Computed values

Within PBE+D2, the point defect Zr(Sc) in scandium chloride [R-3, #148] (Zr doping level: 25%) (remark: doubtful) is found to have a theoretical largest eigenvalue gap in the neighborhood of the Fermi level of 3.419 eV and a theoretical E_gap (HOMO-LUMO) of 0.000 eV.
Within hybrid DFT (HSE06), the neutral point defect In(Ga) (site 2 of 3) in InGa3Al2P6 [P3m1, #156] (periodic cell with 36 atoms) is found to have a theoretical largest eigenvalue gap in the neighborhood of the Fermi level of 1.851 eV and a theoretical E_gap (HOMO-LUMO) of 1.851 eV.
Within PBEsol0, the point defect Al(Si) in GeSiN2O [P2_1, #4] (site fraction 1/6) is found to have a theoretical largest eigenvalue gap in the neighborhood of the Fermi level of 4.534 eV, a theoretical E_gap (HOMO-LUMO) of 1.018 eV, a total spin moment ms of the cell of 1 μ_B and a maximum local spin moment of 0.326 μ_B.
Within AM05, Mg6S2Se3Te [P3m1, #156] is found to have a theoretical largest eigenvalue gap in the neighborhood of the Fermi level of 1.535 eV and a theoretical E_gap (HOMO-LUMO) of 1.535 eV.
The neutral point defect v(Al) (site 1 of 3) in Be2Al3GaO8 [Pm, #6] (periodic cell with 42 atoms) was studied in DFT-PBE, where its theoretical largest eigenvalue gap in the neighborhood of the Fermi level equals 3.095 eV and its theoretical E_gap (HOMO-LUMO) equals 0.000 eV.
GeSi7C8 [R3m, #160] was studied in DFT-PBE, where its theoretical largest eigenvalue gap in the neighborhood of the Fermi level equals 1.392 eV and its theoretical E_gap (HOMO-LUMO) equals 1.392 eV.
Within hybrid DFT (HSE06), In5P3As2 [Cm, #8] is found to have a theoretical largest eigenvalue gap in the neighborhood of the Fermi level of 0.958 eV and a theoretical E_gap (HOMO-LUMO) of 0.958 eV. Experimentally, In5P3As2 (alloy, F-43m) has a band gap of 0.93 eV (film, 4 K, photoluminescence).
GaAl2N3 [P3m1] was studied in PBE0, where its theoretical largest eigenvalue gap in the neighborhood of the Fermi level equals 4.978 eV and its theoretical E_gap (HOMO-LUMO) equals 4.978 eV. In experiments on GaAl2N3 (alloy, P63mc), the band gap is 4.87 eV (film, optical transmittance and reflectance).
Within HSE06@PBE, Ga2AsP [P-4m2, #115] is found to have a theoretical largest eigenvalue gap in the neighborhood of the Fermi level of 1.581 eV and a theoretical E_gap (HOMO-LUMO) of 1.581 eV. When Ga2AsP (alloy, F-43m) is measured, the band gap is 2.0 eV (300 K).
Within HSE06@PBE, Ga3Al5As8 [P3m1, #156] is found to have a theoretical largest eigenvalue gap in the neighborhood of the Fermi level of 1.558 eV and a theoretical E_gap (HOMO-LUMO) of 1.558 eV.
beta-NaFeO2-type lithium thiogallate was studied in DFT-PBEsol, where its theoretical largest eigenvalue gap in the neighborhood of the Fermi level equals 2.943 eV and its theoretical E_gap (HOMO-LUMO) equals 2.943 eV. In the lab, it shows a band gap of 3.93 eV (300 K, optical absorption).
Within vdW-DF-cx, La substituting for Ba in rhombohedral BaTiO3 [R3m] (under -1.6% of biaxial strain in the (0001) plane, 1 in 7) is found to have a theoretical largest eigenvalue gap in the neighborhood of the Fermi level of 1.982 eV and a theoretical E_gap (HOMO-LUMO) of 0.000 eV. Experimentally, undoped BaTiO3 (perovskite, P4mm) has a band gap of 3.3 eV (approximate).
The point defect Ti(In) (site 4 of 4) in In2AlSb3 [Cm, #8] (Ti doping level: 8.33%) was studied in DFT-PBEsol, where its theoretical largest eigenvalue gap in the neighborhood of the Fermi level equals 0.293 eV and its theoretical E_gap (HOMO-LUMO) equals 0.000 eV.
Within HSE06@PBE, the neutral point defect Se(Sn) in 1T-tin diselenide [P-3m1, #164] (periodic cell with 27 atoms) is found to have a theoretical largest eigenvalue gap in the neighborhood of the Fermi level of 1.211 eV and a theoretical E_gap (HOMO-LUMO) of 1.211 eV. Experiment gives undoped SnSe2 (1T layered hexagonal (trigonal), P-3m1) a band gap of 1.21 eV (77.6 K, scanning tunneling spectroscopy).
CdHgSSe [R3m, #160] was studied in HSEsol, where its theoretical largest eigenvalue gap in the neighborhood of the Fermi level equals 0.664 eV and its theoretical E_gap (HOMO-LUMO) equals 0.664 eV.
Within hybrid DFT (HSE06), rock-salt rubidium chloride is found to have a theoretical largest eigenvalue gap in the neighborhood of the Fermi level of 6.382 eV and a theoretical E_gap (HOMO-LUMO) of 6.382 eV. In the lab, it shows a band gap of 8.3 eV.